CsInP2O7 (P21/c): theory against experiment

Volume
- calculated, r²SCAN: 15.38 Å³/atom
- experiment: 15.17 Å³/atom (293 K, diffraction)